First-principles data

Calculations on monoclinic In$_4$AlN$_3$As$_2$ (#8) (uniaxially strained by -1% along [010]) with DFT (LDA) yield a calculated bandgap energy of 0.0 eV.
Calculations on triclinic C$_{40}$H$_{60}$N$_2$O$_6$ (#2) (at 4 gigapascals) with N12-SX yield a calculated minimum direct energy gap of 1.605 eV. Experimentally, C40H60N2O6 (P-1) has an optical gap of 1.91 eV (film, optical absorption).
Calculations on trigonal Hf$_3$ZrSb$_2$As$_2$ (#164) ((10$\bar{1}$0) biaxial strain, ε = +3%) with PET-OMAD-S (machine-learned potential) yield an elastic strain energy of 19.25 meV/atom and a direction-averaged in-plane stress σ$_{ip}$ (positive for tension) of 4.930 GPa.
Calculations on tetragonal SrNbAsO$_2$ (#123) with MACE-MPA-0 (machine-learned potential) (remark: without LO-TO splitting) yield an ω$_{max}$(Γ) of 313 cm-1.
Calculations on orthorhombic Co$_5$Ni (#65) with r2SCAN+rVV10 yield a net magnetic moment μ of 1.7 μ_B/atom.
With r2SCAN+D4, we obtain for tetragonal Ca$_3$In$_2$O$_6$ (#139) (at 12 gigapascals) a calculated minimum direct energy gap of 2.787 eV.
With DFT-PBEsol, we obtain for tetragonal Ca$_2$TeSe$_2$ (#139) (lattice parameters set to Ba$_2$TeSe$_2$ values) a calculated minimum direct energy gap of 0.930 eV.
Calculations on orthorhombic Fe$_3$B (#62) (uniaxially strained by +1% along [001]) with DFT-r2SCAN yield a D(E) averaged from about 0.4 eV below to about 0.4 eV above E$_F$ of 0.566 states/eV per atom, a degree of spin polarisation around E$_F$ of -46.33 % and a largest on-site spin moment of 2.574 μB.
With MACE-MPA-0 (machine-learned potential), we obtain for tetragonal Ti$_5$Ru$_4$Al (#123) a softest optical mode frequency at q = 0 (negative if unstable) of 65.50 cm-1.
Calculations on cubic WMo$_{15}$ (#221) with DFT-PBEsol (remark: without LO-TO splitting) yield an ω$_{max}$(Γ) of 268 cm-1.
With MS0, we obtain for PbZnSnS3 (P3m1) (on the lattice of PbCdSnS3) a calculated bandgap energy of 0.6 eV.
With SCAN, we obtain for cubic NbInF$_3$ (#221) a D(E) averaged from about 0.2 eV below to about 0.2 eV above E$_F$ of 1.348 states/eV per atom.